Task: estimate the PBEsol result for perovskite YRuO3 (+1.6% biaxial strain in the (010) plane) (remark: without LO-TO splitting).
Answer: ω_max(Γ) 603 cm⁻¹

Task: estimate the SevenNet-l3i5 (machine-learned potential) result for Ti2N2O [C2/m, no. 12] (on the lattice of Hf2N2O) (remark: without LO-TO splitting).
Answer: ω_max(Γ) 667 cm⁻¹

Task: estimate the r2SCAN result for Pr2Zr2O5S2 [I4/mmm].
Answer: formation energy from the elements -3.5 eV atom⁻¹

Task: estimate the PET-OMat-S+D3(BJ) (machine-learned potential) result for NaIrSe2 [R-3m].
Answer: cell volume per atom 20 Å^3/atom

Q: What does r2SCAN give for intermetallic HfNiBi [F-43m, no. 216] (remark: without LO-TO splitting)?
A: The ω_max(Γ) is 183 cm⁻¹.

Q: What does r2SCAN give for YRu2GeSi [I4mm] (+3% biaxial strain in the (001) plane, other dimensions held) (remark: without LO-TO splitting)?
A: The ω_max(Γ) is 360 cm⁻¹.

Q: What does PBEsol give for tin germanide (SnGe) [Pmna, no. 53]?
A: The cell volume per atom is 28 Å^3/atom.

Task: estimate the PBEsol result for yttrium iron zinc carbide (Y2FeZnC) [P4/mmm, no. 123] (+3.6% uniaxial strain along [110]).
Answer: cell volume per atom 18 Å^3/atom

Q: What does LDA give for intermetallic RuCoGa2 [P4/mmm, no. 123] (on the lattice of RuPtGa2)?
A: The density of states N(E) averaged over approximately E_F ± 0.2 eV is 0.710 states/eV per atom, the average electron speed at the Fermi level is 3.364 10⁵ m/s, the spin polarization near E_F is -29.50 % and the maximum atom-resolved spin moment is 0.304 μB.

Q: What does r2SCAN+D3(BJ) give for SO2 [Aea2, no. 41] (at 2 GPa) (remark: without LO-TO splitting)?
A: The ω_max(Γ) is 1314 cm⁻¹.
Experimentally, SO2 (Aea2) at ambient pressure has a highest zone-centre phonon of 1322 cm⁻¹ (infrared absorption).

Task: estimate the MACE-MPA-0 (machine-learned potential) result for W5Ti3 [Pm].
Answer: lowest optical phonon frequency at Γ (imaginary shown as negative) 77.92 cm⁻¹

Q: What does r2SCAN give for thallium bismuth fluoride (TlBiF4) [P4/mmm, no. 123]?
A: The formation energy from the elements is -2.4 eV atom⁻¹.

Q: What does LDA give for wurtzite BeO?
A: The calculated band-gap energy is 7.6 eV.
Experiment gives it a band gap of 10.6 eV (wurtzite).

Task: estimate the LDA result for RhIn2 [I4/mcm] (remark: doubtful).
Answer: density of states N(E) averaged over approximately E_F ± 0.2 eV 0.530 states/eV per atom

Q: What does HISS+SOC give for CsIBr6 [R-3m, no. 166] (on the lattice of CsICl6)?
A: The calculated E_g (direct) is 1.320 eV.

Q: What does B3LYP give for scandium aluminum nitride (Sc3AlN4) [C2/m, no. 12]?
A: The calculated E_g (direct) is 2.872 eV.